First-principles data

rVV10+U run on C6H23N3NiO7Se (P-1, triclinic) finished: magnetization M = 0.05 μ_B/atom
GGA-PBEsol run on GaCoRuV (F-43m, cubic) finished: magnetization M = 0.24 μ_B/atom [experimental value: GaCoRuV (alloy, Pm-3m): saturation moment per atom = 0.21 μB (5 K, VSM magnetisation isotherm up to 40 kOe)]
HSEsol run on Ir3Fe2 (C2/m, monoclinic), spins up-up-down finished: magnetization M = 0.50 μ_B/atom
GGA-PBEsol run on VZrHf2O8 (P-42m, tetragonal) finished: magnetization M = 0.08 μ_B/atom
LDA run on VCrPt6 (P4/mmm), -0.75% biaxial strain in the (001) plane finished: magnetization M = 0.48 μ_B/atom
r²SCAN run on IrRuCo8 (P3m1, trigonal) finished: magnetization M = 1.43 μ_B/atom
r²SCAN run on MoCo2Al (Fm-3m), spins parallel finished: magnetization M = 0.74 μ_B/atom
PBEsol+SOC run on U3Si2C2 (I4/mmm) finished: magnetization M = 0.43 μ_B/atom
PBEsol+SOC run on InPu (P4/mmm, tetragonal) finished: magnetization M = 2.61 μ_B/atom
GGA-PBEsol run on anti-ThCr2Si2-type BiGd2O2, +1.5% shear strain between [100] and [001] finished: magnetization M = 2.79 μ_B/atom
HSE06 run on VHf2SeS5 (Cm) finished: magnetization M = 0.11 μ_B/atom
HSE06 run on PtCo2 (Cmcm, orthorhombic), -3.6% uniaxial strain along [100] finished: magnetization M = 1.50 μ_B/atom
HSE06 run on Sn2Co4CuMn (P4/mmm, tetragonal), -0.75% biaxial strain in the (001) plane (remark: doubtful: the cell isn't fully relaxed) finished: magnetization M = 1.34 μ_B/atom
GGA-PBEsol run on Mn3P (Cmcm, orthorhombic), -2.4% uniaxial strain along [010] finished: magnetization M = 0.35 μ_B/atom
WC run on In3NiSc4 (P4/mmm, tetragonal), spins ferromagnetic finished: magnetization M = 0.00 μ_B/atom
r²SCAN run on Fe5Co (Amm2, orthorhombic), +2.4% uniaxial strain along [100] finished: magnetization M = 2.42 μ_B/atom